DFT results

Calculations on intermetallic Mg3NbPt4 [P4/mmm, no. 123] with r²SCAN yield an electrons per atom (filled shells, Nb 4d) of 4.2, a band centre from the Fermi level (filled shells, Nb 4d) of -2.66 eV, an electrons per atom (filled shells, Pt 5d) of 9.2 and a band centre from the Fermi level (filled shells, Pt 5d) of -3.57 eV. With r²SCAN, we obtain for Y6C3TeS2 [C2/m, no. 12] a band centre from the Fermi level (filled shells, Te 5p) of -3.12 eV, an electrons per atom (filled shells, S 3p) of 4.8 and a band centre from the Fermi level (filled shells, S 3p) of -3.63 eV. Calculations on intermetallic Sc8IrIn2 [Immm, no. 71] with r²SCAN yield an elastic constant (C44) of 27.3 GPa, an elastic constant (C55) of 48.7 GPa and an elastic constant (C66) of 40.9 GPa. With GW (G0W0@r2SCAN), we obtain for CdZnSeS [R3m] a calculated least direct gap of 1.95 eV, a quasiparticle weight at valence top of 0.77, a quasiparticle weight at conduction bottom of 0.80, a calculated band gap with spin-orbit coupling of 1.83 eV and a calculated least direct gap with spin-orbit coupling of 1.83 eV. In experiments on Cd0.5Zn0.5S0.5Se0.5 (wurtzite, P63mc), the band gap is 2.43 eV (film, 300 K, optical transmission).